Calculated properties

Cr3BTeO9 (space group P63) / PBE+U / lattice parameter along the a axis: 8.381 Å / lattice constant c: 4.758 Å
CdSnCl4, sheet / DFT-PBE / lattice parameter along the a axis: 4.045 Å / lattice constant b: 7.152 Å / average nearest-neighbor distance: 2.710 Å / z_max − z_min of the atomic positions: 2.994 Å
MgCr2O4 (magnesium chromite) (space group Cmc2_1) / DFT-PBE / lattice parameter along the a axis: 2.913 Å / lattice constant b: 9.403 Å / lattice constant c: 9.750 Å / mass density: 4.783 g/cm³ / average nearest-neighbor distance: 1.992 Å [experiment: MgCr2O4 (spinel, Fd-3m): density = 4.43 g/cm³ (given as specific gravity)]
GeN2OSi (space group Cm) / DFT (LDA) / lattice parameter along the a axis: 5.600 Å / lattice constant b: 9.042 Å / lattice constant c: 4.960 Å / mass density: 3.828 g/cm³ / average nearest-neighbor distance: 1.700 Å / conventional unit cell angle β: 90.50 deg
wurtzite magnesium telluride, pressure: 2 GPa / DFT-PBEsol / lattice parameter along the a axis: 4.484 Å / lattice constant c: 7.284 Å / mass density: 3.977 g/cm³ / average nearest-neighbor distance: 2.740 Å / shortest bond length from Mg to its first coordination sphere: 2.740 Å / distance from Mg to its farthest first-shell neighbor: 2.745 Å [experiment: MgTe (hexagonal, P63mc) at ambient pressure: density = 3.86 g/cm³; MgTe (wurtzite, P63mc) at ambient pressure: a = 4.54, c = 7.39 Å (298 K)]
ordered Mg0.5Cd0.25Zn0.25O (space group P4/mmm) / DFT-PBEsol / lattice parameter along the a axis: 4.402 Å / lattice constant c: 4.402 Å / mass density: 5.653 g/cm³ / average nearest-neighbor distance: 2.201 Å / shortest bond length from Mg to its first coordination sphere: 2.201 Å / distance from Mg to its farthest first-shell neighbor: 2.201 Å
willemite-II silicon nitride, pressure: 3 GPa / DFT-PBEsol / lattice parameter along the a axis: 6.432 Å / mass density: 3.501 g/cm³ / average nearest-neighbor distance: 1.742 Å / shortest bond length from N to its first coordination sphere: 1.742 Å / distance from N to its farthest first-shell neighbor: 1.742 Å / volume change: -1.128 % [experiment: Si3N4 (β, P63/m) at ambient pressure: density = 3.2 g/cm³ (whisker)]
beta-tin (space group I4_1/amd), (110) biaxial strain, ε = +0.5% / DFT-PBEsol / lattice parameter along the a axis: 5.829 Å / lattice constant c: 3.183 Å / mass density: 7.292 g/cm³ / average nearest-neighbor distance: 3.021 Å / shortest bond length from Sn to its first coordination sphere: 3.021 Å / distance from Sn to its farthest first-shell neighbor: 3.183 Å [experiment: unstrained Sn (I41/amd): density = 7.2984 g/cm³ (293 K); unstrained Sn (βSn, I41/amd): a = 5.831, c = 3.182 Å (in Ni-P-Sn multiphase sample, may dissolve Ni, XRD)]
Ag3KSe2 (space group C2/m), (010) biaxial strain, ε = +2.4% / DFT-PBEsol / lattice parameter along the a axis: 16.67 Å / lattice constant b: 4.229 Å / lattice constant c: 8.927 Å / mass density: 6.051 g/cm³ / average nearest-neighbor distance: 2.746 Å / shortest bond length from Se to its first coordination sphere: 2.592 Å [experiment: Ag3KSe2 (C2/m): a = 16.61, b = 4.384, c = 8.759 Å (crystal structure determination, on the paper's own axes)]
PdSnZr (space group F-43m), (111) biaxial strain, ε = +0.75% / DFT-PBE / lattice parameter along the a axis: 6.411 Å / mass density: 7.975 g/cm³ / average nearest-neighbor distance: 2.759 Å / shortest bond length from Sn to its first coordination sphere: 2.763 Å / distance from Sn to its farthest first-shell neighbor: 2.781 Å / strain along the (111) plane normal: -0.558 % [experiment: unstrained PdSnZr (AgAsMg type, F-43m): density = 8.32 g/cm³ (powder, X-ray density); unstrained PdSnZr (F-43m): a = 6.321 Å (diffraction)]
MoO9W2 (space group Cmmm) / DFT-PBE / lattice parameter along the a axis: 7.438 Å / lattice constant b: 12.87 Å / lattice constant c: 3.820 Å / mass density: 5.519 g/cm³ / average nearest-neighbor distance: 1.911 Å
CCl12Sc7 (space group R-3), pressure: 8 GPa / DFT-PBE / lattice parameter along the a axis: 12.45 Å / lattice constant c: 8.416 Å / mass density: 3.317 g/cm³ / average nearest-neighbor distance: 2.404 Å / average nearest-neighbor distance at the 6-coordinate Sc site: 2.486 Å
AlLa2O6Ru (space group Fm-3m) / DFT (LDA) / lattice parameter along the a axis: 7.628 Å / mass density: 7.511 g/cm³ / average nearest-neighbor distance: 2.027 Å
Cr11Ge5Mn4 (space group R-3m) / DFT-PBE / lattice parameter along the a axis: 4.131 Å / lattice constant c: 50.65 Å
ordered InP0.25As0.75 (space group P-43m), uniaxial strain ∥ [111]: +1.6% / DFT-r2SCAN / lattice parameter along the a axis: 6.075 Å / mass density: 5.296 g/cm³ / average nearest-neighbor distance: 2.607 Å / shortest bond length from P to its first coordination sphere: 2.584 Å / distance from P to its farthest first-shell neighbor: 2.601 Å / mean transverse normal strain: -0.348 %
CdSn2GeO4 (space group Cm), at 1.5 GPa / rev-vdW-DF2 / lattice parameter along the a axis: 4.850 Å / lattice constant b: 4.628 Å / lattice constant c: 11.15 Å / mass density: 6.538 g/cm³ / average nearest-neighbor distance: 2.109 Å / shortest bond length from Cd to its first coordination sphere: 2.230 Å
WGeSi (space group I4mm) / DFT-PBE / lattice parameter along the a axis: 3.287 Å / lattice constant c: 8.083 Å / mass density: 10.82 g/cm³ / average nearest-neighbor distance: 2.647 Å
MgCo2Zn7O10 (space group P3m1) / PBE+U / lattice parameter along the a axis: 3.289 Å / lattice constant c: 26.40 Å
LiH (lithium hydride) (space group Fm-3m), (111) biaxial strain, ε = -1% / DFT-PBEsol / lattice parameter along the a axis: 3.948 Å / mass density: 0.858 g/cm³ / average nearest-neighbor distance: 1.974 Å / shortest bond length from H to its first coordination sphere: 1.974 Å / distance from H to its farthest first-shell neighbor: 1.974 Å / strain along the (111) plane normal: 0.093 % [experiment: unstrained LiH (cubic, Fm-3m): density = 0.776 g/cm³ (298 K); unstrained LiH (rock salt, Fm-3m): a = 4.085 Å (X-ray diffraction)]
Ce2S5Sn (space group Pbam), (100) biaxial strain, ε = +0.5% / DFT (LDA) / lattice parameter along the a axis: 7.431 Å / lattice constant b: 11.02 Å / lattice constant c: 3.982 Å / mass density: 5.695 g/cm³ / average nearest-neighbor distance: 2.653 Å / shortest bond length from S to its first coordination sphere: 2.573 Å
ordered In0.5Ga0.5S (space group P-6m2) / PBE+D3(BJ) / lattice parameter along the a axis: 3.730 Å / lattice constant c: 15.86 Å / mass density: 4.322 g/cm³ / average nearest-neighbor distance: 2.442 Å
SrPbTi2O6 (space group P4/mmm) / DFT-r2SCAN / lattice parameter along the a axis: 3.920 Å / lattice constant c: 7.847 Å / mass density: 6.700 g/cm³ / average nearest-neighbor distance: 2.118 Å / shortest bond length from O to its first coordination sphere: 1.948 Å / distance from O to its farthest first-shell neighbor: 1.976 Å
cubic palladium diselenide / DFT-PBE / lattice parameter along the a axis: 6.268 Å / mass density: 7.129 g/cm³ / average nearest-neighbor distance: 2.500 Å [experiment: PdSe2 (distorted pyrite-type orthorhombic, Pbca): density = 6.77 g/cm³]
BeHgTe4Zn2 (space group Pm), (001) biaxial strain, ε = +1.5% / DFT-PBEsol / lattice parameter along the a axis: 7.153 Å / lattice constant b: 4.332 Å / lattice constant c: 7.337 Å / mass density: 6.215 g/cm³ / average nearest-neighbor distance: 2.573 Å / shortest bond length from Hg to its first coordination sphere: 2.772 Å
InO3Sc (space group C2/m), (010) biaxial strain, ε = +1% / DFT-PBE / lattice parameter along the a axis: 12.22 Å / lattice constant b: 3.232 Å / lattice constant c: 6.971 Å / mass density: 5.213 g/cm³ / average nearest-neighbor distance: 2.080 Å / shortest bond length from Sc to its first coordination sphere: 2.020 Å
NiSi4Ti3 (space group Pmm2), pressure: 16 GPa / DFT-PBE / lattice parameter along the a axis: 3.692 Å / lattice constant b: 7.346 Å / lattice constant c: 3.692 Å / mass density: 5.217 g/cm³ / average nearest-neighbor distance: 2.571 Å
shandite Co3InS2Sn, (11-20) biaxial strain, ε = +1.5% / DFT-PBE / lattice parameter along the a axis: 5.353 Å / lattice constant c: 13.83 Å / mass density: 6.968 g/cm³ / average nearest-neighbor distance: 2.321 Å / shortest bond length from Sn to its first coordination sphere: 2.631 Å / distance from Sn to its farthest first-shell neighbor: 2.677 Å [experiment: unstrained Co3InS2Sn (rhombohedral, R-3m): a = 5.314 Å]
ordered Zr0.75Hf0.25O2 (space group P4/mmm), pressure: 3 GPa / DFT-r2SCAN / lattice parameter along the a axis: 3.580 Å / lattice constant c: 10.12 Å / mass density: 7.425 g/cm³ / average nearest-neighbor distance: 2.190 Å / shortest bond length from Hf to its first coordination sphere: 2.186 Å / distance from Hf to its farthest first-shell neighbor: 2.186 Å
NaBiS2 (sodium bismuth sulfide) (space group R-3m), (0001) biaxial strain, ε = +0.8% / DFT-PBEsol / lattice parameter along the a axis: 4.045 Å / lattice constant c: 20.02 Å / mass density: 5.198 g/cm³ / average nearest-neighbor distance: 2.849 Å / shortest bond length from S to its first coordination sphere: 2.826 Å / distance from S to its farthest first-shell neighbor: 2.916 Å
Na2SnPbI6 (space group P4/mmm), at 1.5 GPa / DFT-PBEsol / lattice parameter along the a axis: 8.494 Å / lattice constant c: 6.032 Å / mass density: 4.324 g/cm³ / average nearest-neighbor distance: 3.240 Å / shortest bond length from Sn to its first coordination sphere: 2.972 Å / distance from Sn to its farthest first-shell neighbor: 3.016 Å
Hf2NiSi8Ti (space group Pm), (001) biaxial strain, ε = +1.5% / DFT-PBEsol / lattice parameter along the a axis: 7.063 Å / lattice constant b: 3.618 Å / lattice constant c: 7.466 Å / mass density: 6.301 g/cm³ / average nearest-neighbor distance: 2.440 Å / shortest bond length from Ni to its first coordination sphere: 2.253 Å
PdHgPb4 (space group I422), +1% uniaxial strain along [001] / DFT-r2SCAN / lattice parameter along the a axis: 7.406 Å / lattice constant c: 5.783 Å / mass density: 11.89 g/cm³ / average nearest-neighbor distance: 3.055 Å / shortest bond length from Pd to its first coordination sphere: 2.891 Å / distance from Pd to its farthest first-shell neighbor: 3.137 Å